| formula | space group | case | functional | result | measured |
|---|---|---|---|---|---|
| GeSi4 | I-4m2 | - | r²SCAN | lattice constant a 3.878 Å; lattice constant c 27.41 Å; density 2.981 g/cm³; mean distance to the nearest neighbour 2.368 Å | - |
| eta-Mn3N2 | - | -0.8% strain applied along the [001] axis | r²SCAN | lattice constant a 2.966 Å; lattice constant c 11.96 Å; density 6.086 g/cm³; mean distance to the nearest neighbour 1.983 Å; shortest distance from N to its first shell of neighbours 1.922 Å; longest distance from N to its first shell of neighbours 2.098 Å | unstrained Mn3N2 (tetragonal, I4/mmm): a = 2.974, c = 12.126 Å |
| B20 CoGe | - | - | r²SCAN | lattice constant a 4.580 Å; density 9.097 g/cm³; mean distance to the nearest neighbour 2.354 Å | a = 4.637 Å (cubic B20 (FeSi type), powder, earlier published value); CoGe (Ni3Sn4 type, C2/m): density = 8.24 g/cm³ (pycnometric) |
| γ-GaSe | R3m | - | HSE06+D3 | lattice constant a 3.760 Å; lattice constant c 24.50 Å; density 4.940 g/cm³; mean distance to the nearest neighbour 2.453 Å; shortest distance from Se to its first shell of neighbours 2.457 Å; longest distance from Se to its first shell of neighbours 2.458 Å | a = 3.747, c = 23.91 Å (γ); GaSe (hexagonal, layered): density = 5.03 g/cm³ |
| trigonal ScRbSbH | P3m1 | - | HSE | lattice constant a 4.747 Å; lattice constant c 6.497 Å; density 3.317 g/cm³; mean distance to the nearest neighbour 2.393 Å; mean distance from Sc to its nearest neighbour 1.894 Å | - |
| tetragonal InAs | P4/nmm | - | rVV10 | lattice constant a 4.679 Å; lattice constant c 4.696 Å; density 6.128 g/cm³; mean distance to the nearest neighbour 2.848 Å | InAs (F-43m): density = 5.66 g/cm³ (300 K) |
| Cd3Mg3Se5Te | P3m1 | - | r²SCAN | lattice constant a 4.338 Å; lattice constant c 21.14 Å; density 4.495 g/cm³; mean distance to the nearest neighbour 2.620 Å | - |
| trigonal NaKAsH | P3m1 | - | r²SCAN | lattice constant a 5.085 Å; lattice constant c 4.409 Å; density 2.321 g/cm³; mean distance to the nearest neighbour 2.260 Å; mean distance from As to its nearest neighbour 1.543 Å | - |
| monoclinic GaNb5 | P2/m | +0.75% strain applied along the [100] axis | r²SCAN | lattice constant a 4.506 Å; lattice constant b 3.432 Å; lattice constant c 7.160 Å; density 8.441 g/cm³; mean distance to the nearest neighbour 2.804 Å; shortest distance from Nb to its first shell of neighbours 2.774 Å | - |
| cubic CsO4Cl | - | - | HSE | lattice constant a 7.994 Å; density 3.021 g/cm³; mean distance to the nearest neighbour 1.758 Å | a = 7.97 Å (cubic KClO4 type, form stable above about 220 C); CsO4Cl (orthorhombic, Pnma): density = 3.327 g/cm³ (277 K) |
| trigonal AlIn3As2Sb2 | P3m1 | under 4 GPa | r²SCAN | lattice constant a 4.286 Å; lattice constant c 14.24 Å; density 5.607 g/cm³; mean distance to the nearest neighbour 2.595 Å; shortest distance from As to its first shell of neighbours 2.428 Å; longest distance from As to its first shell of neighbours 2.616 Å | - |
| CsCuS | Cmcm | - | r²SCAN | lattice constant a 5.347 Å; lattice constant b 14.92 Å; lattice constant c 5.080 Å; density 3.744 g/cm³; mean distance to the nearest neighbour 2.607 Å; shortest distance from S to its first shell of neighbours 2.145 Å | - |